Task: estimate the rev-vdW-DF2 result for spinel LiO4Ti2.
Answer: atomic volume 11 Å3/atom
In experiments on LiO4Ti2 (Fd-3m), the volume is 10.55 Å³/atom (diffraction).

Q: What does r2SCAN meta-GGA give for BaTm2CuO5 (space group Pnma)?
A: The atomic volume is 13 Å3/atom.
In experiments on it, the volume is 13.28 Å³/atom (diffraction).

Task: estimate the vdW-DF2 result for Cl3V (space group R-3).
Answer: atomic volume 24 Å3/atom
In experiments on Cl3V (R-3), the volume is 22.62 Å³/atom (diffraction).

Q: What does r2SCAN meta-GGA give for CuInTe2 (space group I-42d)?
A: The atomic volume is 30 Å3/atom.
In experiments on it, the volume is 29.33 Å³/atom (diffraction).

Task: estimate the revTPSS result for Ba2YInTe5 (space group Cmc21).
Answer: atomic volume 36 Å3/atom
Experimentally, it has a volume of 35.49 Å³/atom (153 K, diffraction).

Task: estimate the r²SCAN+D4 result for BrLaO (space group P4/nmm).
Answer: atomic volume 21 Å3/atom
In experiments on it, the volume is 21.31 Å³/atom (diffraction).

Task: estimate the MS2 result for MnBr2 (space group P-3m1).
Answer: atomic volume 28 Å3/atom

Task: estimate the rVV10 result for zircon-type O4SiZr.
Answer: atomic volume 11 Å3/atom
As measured, it has a volume of 10.94 Å³/atom (diffraction).

Task: estimate the r2SCAN meta-GGA result for D022 Al3Ti (space group I4/mmm).
Answer: atomic volume 16 Å3/atom

Task: estimate the vdW-DF3-opt2 result for Br5Pb2Rb (space group I4/mcm).
Answer: atomic volume 32 Å3/atom
Experiment gives it a volume of 32.05 Å³/atom (diffraction).

Task: estimate the GGA-PBE result for Au2Sc (space group I4/mmm).
Answer: atomic volume 19 Å3/atom

Q: What does revTPSS give for Ba3ThSe7 (space group Imm2)?
A: The atomic volume is 32 Å3/atom.

Task: estimate the B3LYP result for NaCl-type TeTm (4f electrons in the valence).
Answer: atomic volume 35 Å3/atom
Experimentally, it has a volume of 31.82 Å³/atom (diffraction).

Task: estimate the DFT-LDA result for Cs3Bi2I6Cl3 (space group P-3m1).
Answer: atomic volume 39 Å3/atom

Task: estimate the revPBE result for BSb (space group F-43m).
Answer: atomic volume 19 Å3/atom

Q: What does PET-OMATPES (a learned potential that was trained on r²SCAN), at its own relaxed structure and not DFT's give for O4Os (space group C2/c)?
A: The atomic volume is 16 Å3/atom.
When O4Os (C2) is measured, the volume is 16.43 Å³/atom (diffraction).